First-principles data

With PBE, we obtain for nickel monoaluminide (10-10) (space group R-3m) (film thickness 3.9 Å) a work function of 4.45 eV. As measured, NiAl (Pm-3m) has a work function of 4.8 eV (single crystal, (110) face). Calculations on Ti5C2N3 (100) (space group C2/m) (film thickness 17.5 Å) with PBE yield a work function of 4.19 eV. Calculations on a slab model of the (11-20) surface of CaAlSi (slab thickness of about 10 Å, indexed in the ordered cell, Ca atoms nearest the surface replaced with Sr) with PBE yield a work function of 3.65 eV. Calculations on a slab model of the (111) surface of magnesium germanide (thickness ≈ 11 Å, Ca substituted for the outermost Mg) with PBEsol (remark: doubtful) yield a work function of 2.02 eV.